Computed values

PBE gives a (11-20)-oriented surface of rhombohedral ordered PbS₀.₇₅Se₀.₂₅ (space group #166) (film 10.7 angstroms in thickness) an electron affinity of 4.21 eV.

PBEsol predicts that neutral In on the Sb site in monoclinic AlAs₃GaIn₂Sb (space group #6) (32-atom supercell, elemental reference states) (remark: doubtful: it includes the strain energy of another functional's geometry) has a formation energy of 1.24 eV.

PBE gives a sheet of Ge2AsP an ionization potential of 5.46 eV.

MACE-MPA-0 (machine-learned potential) gives orthorhombic CoNiAlAs (cobalt nickel aluminum arsenide) (space group #26) a bulk modulus of 142 GPa.

PW91 gives a (11-20)-oriented surface of rhombohedral Ru-Rh compound RuRh (space group #166) (film 4.0 angstroms in thickness) a work function of 4.50 eV.

PBEsol+D3 gives BaSrCd4P4 (space group C2/m) (remark: doubtful) an electron effective mass of 0.10 m_e.

r²SCAN+D3(BJ) predicts that a (10-10)-oriented surface of aluminum nitride (film 16.3 angstroms in thickness) (remark: doubtful: it includes the strain energy of another functional's geometry) has a surface energy of 2.69 J/m2.

PBE gives a (001)-oriented surface of rutile vanadium dioxide (film 5.7 angstroms in thickness) a magnetic moment of 0.33 μB/atom.

PBE predicts that As incorporated on the Te sublattice in cubic BF₄InTe (space group #216) (1 out of 4) (remark: doubtful: the average over energy may be far from the value at the Fermi level itself, and can even change the other way) has a density of states within about 0.4 eV of the Fermi level of 0.272 states/eV per atom.

PBE gives tetragonal Ta-Ti-Ru compound TaTiRu₂ (space group #123) a density of states within about 0.2 eV of the Fermi level of 0.823 states/eV per atom and a mean Fermi velocity of 3.315 10⁵ m/s.

PBEsol predicts that a neutral O vacancy (next to 1 Cd and 3 Zn) in MgCdZn4O6 (space group Pmm2) (24-atom cell) has a mean outward shift of the defect site's first shell of neighbours of -0.174 Å and a largest shift of a host atom of 0.439 Å.

PBE predicts that Sb substituting for Ge (site 2 of 3) in Ge3Si3N8 (space group Cc) (1 in 6) has a substitution energy of 3.68 eV.

r²SCAN+D3(BJ) predicts that hexagonal CN₂Nb₃ (space group #187) has a density of states within about 0.4 eV of the Fermi level of 0.372 states/eV per atom.

WC predicts that cubic BST50 (space group #225) (remark: doubtful: it includes the strain energy of another functional's geometry) has an energy of mixing from SrTiO3 and BaTiO3 in the I4/mcm structure of 7.797 meV/atom.

PBEsol predicts that a (11-20)-oriented surface of rhombohedral Ir-Pd compound IrPd (space group #166) (film 8.2 angstroms in thickness) has a mean distance to the nearest neighbour of 2.613 Å, a distance between the film's outermost nuclei of 6.866 Å and a shortest distance between two atoms of 2.530 Å.

PET-OMat-S (machine-learned potential) gives a neutral vacant Te site (site 3 of 6) in monoclinic BiSb₃Te₆ (space group #8) (30-atom supercell, elemental reference states) (remark: doubtful: it includes the strain energy of another functional's geometry) a formation energy of 1.34 eV.

PBE predicts that a neutral N vacancy in Ti4Cr2CN (space group P-3m1) (32-atom cell) has a density of states within about 0.4 eV of the Fermi level of 0.823 states/eV per atom, a spin polarisation near the Fermi level of 6.65 %, a net spin moment of the cell of 15.74 μB and a largest spin moment on one atom of 2.227 μB.

MACE-MPA-0 (machine-learned potential) predicts that a neutral vacant Sc site in trigonal Ge₂SbScTe₅ (space group #156) (36-atom supercell, elemental reference states) (remark: doubtful: it includes the strain energy of another functional's geometry) has a formation energy of 3.59 eV.

PBE+D2 gives a sheet of rhombohedral CrCl3 (space group R-3) (2 layers) an electron affinity of 4.87 eV.

rev-vdW-DF2 gives S incorporated on the Se sublattice (site 3 of 4) in orthorhombic NbMo₃Se₈ (niobium molybdenum selenide) (space group #25) (1 out of 16) a substitution energy of -0.54 eV.

As measured, bulk GeO2 (rutile, P42/mnm) has a band gap of 4.6 eV (single crystal, spectroscopic ellipsometry). HSE06@PBE predicts that a (101)-oriented surface of rutile germanium dioxide (film 4.8 angstroms in thickness) has a theoretical smallest direct gap of 5.325 eV.

Experiment gives NiSi (Pmmn) a = 3.021 Å (synchrotron powder XRD, on the paper's own axes). Experiment gives NiSi (Pnma) a density of 5.93 g/cm³. PBEsol gives orthorhombic nickel monosilicide (space group #59) a lattice constant a of 2.964 Å, a lattice constant b of 3.263 Å, a lattice constant c of 4.677 Å, a density of 6.371 g/cm³, a mean distance to the nearest neighbour of 2.334 Å and a shortest distance between two atoms of 2.334 Å.

PET-OMat-S (machine-learned potential) gives monoclinic ordered W₀.₆Mo₀.₄ (space group #12) a formation energy of -0.01 eV/atom.

PET-MAD-S 1.6 (machine-learned potential) predicts that Al incorporated on the Zn sublattice in rhombohedral ordered Mg₀.₆Zn₀.₄O (space group #166) (1 out of 14) has a substitution energy of -2.70 eV.